Computed values

formula & symmetry & theory & remark & highest zone-center phonon [cm-1] & lab value \\
\hline
8H-SiC & P6_3mc & HSE06 & doubtful: a label or description may not fit the structure that was computed; without LO-TO splitting & 980 & SiC (3-layer polytype, F-43m): highest zone-centre phonon = 795 cm⁻¹ (Raman) \\
tetragonal ZnAgSb & P4/nmm & PET-OMat-S (machine-learned potential) & without LO-TO splitting & 143 & - \\